GGA-PBEsol run on TiGeO4 (space group Imm2) finished: lattice constant a = 3.717 Å, lattice constant b = 5.869 Å, lattice constant c = 8.798 Å, density = 3.193 g/cm³, mean distance to the nearest neighbour = 1.801 Å, shortest distance between two atoms = 1.762 Å
PBE+D3(BJ) run on MoS3TeW (space group P3m1, trigonal), chlorine replacing sulfur (site 1 of 3), site fraction 1/12 finished: lattice constant a = 3.231 Å, lattice constant c = 12.52 Å, mean distance from the doped site to its 3 nearest neighbours = 2.534 Å, change in volume per atom = 0.398 %
GGA-PBEsol run on MgO2Pb (space group P4/nmm, tetragonal) finished: lattice constant a = 3.979 Å, lattice constant c = 9.104 Å, density = 6.072 g/cm³, mean distance to the nearest neighbour = 2.155 Å, shortest distance between two atoms = 1.990 Å
GGA-PBEsol run on HfTiO4 (space group Pc) finished: lattice constant a = 5.602 Å, lattice constant b = 4.721 Å, lattice constant c = 5.636 Å, density = 7.055 g/cm³, mean distance to the nearest neighbour = 1.932 Å, β of the conventional cell = 113.5 ° [experimental value: HfTiO4 (Pbcn): density = 7.21 g/cm³]
LDA run on CdSeTeZn (space group R3m, rhombohedral), gallium replacing zinc, site fraction 1/7 finished: lattice constant a = 4.254 Å, lattice constant c = 20.96 Å, mean distance from the doped site to its 4 nearest neighbours = 2.653 Å, change in volume per atom = 1.326 %
r²SCAN run on RhTi2 (space group I4/mcm, tetragonal), silver replacing rhodium, 25% Ag doping finished: lattice constant a = 6.130 Å, lattice constant c = 5.322 Å, mean distance from the doped site to its 10 nearest neighbours = 2.712 Å, change in volume per atom = 0.868 %
GGA-PBEsol run on C2MoSi (space group P-4m2, tetragonal) finished: lattice constant a = 3.119 Å, lattice constant c = 4.779 Å
GGA-PBEsol run on trigonal Se (space group P3221) finished: lattice constant a = 4.035 Å, lattice constant c = 5.129 Å [experimental value: a = 4.36 Å (hexagonal, 298 K)]
LDA run on HfGa2-type Al2Ti finished: lattice constant a = 3.894 Å, lattice constant c = 23.90 Å, density = 3.733 g/cm³, mean distance to the nearest neighbour = 2.687 Å, shortest distance between two atoms = 2.678 Å [experimental value: a = 3.971, c = 24.313 Å (powder, X-ray diffraction), density = 3.512 g/cm³ (X-ray density)]
GGA-PBEsol run on In4AlAs5 (space group R3m), Si substituting for As (site 3 of 5), 6.67% Si finished: lattice constant a = 4.239 Å, lattice constant c = 52.02 Å, mean distance from the doped site to its 4 nearest neighbours = 2.552 Å, change in volume per atom = -0.449 %
r²SCAN run on xenotime yttrium orthophosphate, fluorine replacing oxygen, site fraction 1/24 finished: lattice constant a = 6.926 Å, lattice constant c = 6.102 Å, mean distance from the doped site to its nearest neighbour = 2.125 Å, change in volume per atom = 1.863 %
GGA-PBEsol run on Ni (nickel) (space group Fm-3m, cubic), substitutional zinc impurity, site fraction 1/27 finished: lattice constant a = 3.470 Å, mean distance from the doped site to its 12 nearest neighbours = 2.467 Å, change in volume per atom = 0.712 %
GGA-PBE run on δ-hafnium mononitride, sulfur replacing nitrogen, 3.7% S doping finished: lattice constant a = 4.573 Å, mean distance from the doped site to its 6 nearest neighbours = 2.449 Å, change in volume per atom = 1.707 %
GGA-PBE run on InK2NaP2 (space group C2/c, monoclinic), tin replacing indium, site fraction 1/4 finished: lattice constant a = 9.461 Å, lattice constant b = 15.07 Å, lattice constant c = 6.701 Å, mean distance from the doped site to its 4 nearest neighbours = 2.704 Å, change in volume per atom = 1.223 %
GGA-PBEsol run on ordered Sn0.25Si0.25Ge0.5 (space group Cm, monoclinic) finished: lattice constant a = 13.62 Å, lattice constant b = 4.122 Å, lattice constant c = 11.67 Å
GGA-PBE run on PbSb2O6 (lead metaantimonate) (space group P-31m, trigonal) finished: lattice constant a = 5.382 Å, lattice constant c = 5.471 Å [experimental value: a = 5.295, c = 5.372 Å (diffraction)]
r²SCAN run on C5Si4Ta (space group P3m1, trigonal), germanium replacing silicon (site 1 of 4), site fraction 1/16 finished: lattice constant a = 3.133 Å, lattice constant c = 13.16 Å, mean distance from the doped site to its 4 nearest neighbours = 1.967 Å, change in volume per atom = 0.723 %
PBE+D3(BJ) run on Mo2S8VW (space group Pmm2, orthorhombic) finished: lattice constant a = 3.150 Å, lattice constant b = 11.88 Å, lattice constant c = 5.461 Å
GGA-PBE run on zinc-blende gallium bismuthide, selenium replacing bismuth, 6.25% Se doping finished: lattice constant a = 6.432 Å, mean distance from the doped site to its 4 nearest neighbours = 2.682 Å, change in volume per atom = -1.019 %
GGA-PBEsol run on Chevrel-phase InMo6Se8 (space group R-3, rhombohedral), bromine replacing selenium (3-fold site), site fraction 1/16 finished: lattice constant a = 9.440 Å, lattice constant c = 11.95 Å, mean distance from the doped site to its 3 nearest neighbours = 2.549 Å, change in volume per atom = 0.783 %
r²SCAN run on LaCuOS (lanthanum copper oxysulfide) (space group P4/nmm, tetragonal), arsenic replacing sulfur, site fraction 1/8 finished: lattice constant a = 3.984 Å, lattice constant c = 8.594 Å, mean distance from the doped site to its 4 nearest neighbours = 2.411 Å, change in volume per atom = 1.165 %
GGA-PBEsol run on Pb2ZrTiO6 (PZT 50/50) (space group Amm2, orthorhombic) finished: lattice constant a = 4.016 Å, lattice constant b = 8.000 Å, lattice constant c = 8.387 Å, density = 8.004 g/cm³, mean distance to the nearest neighbour = 2.035 Å, shortest distance between two atoms = 1.769 Å
GGA-PBEsol run on AlF3 (space group Pm-3m), Zn substituting for Al, 11.1% Zn finished: lattice constant a = 3.645 Å, mean distance from the doped site to its 6 nearest neighbours = 1.934 Å, change in volume per atom = 2.597 %
GGA-PBE run on Ga4Al4As3Sb5 (space group P1) finished: lattice constant a = 4.267 Å, lattice constant b = 7.378 Å, lattice constant c = 14.66 Å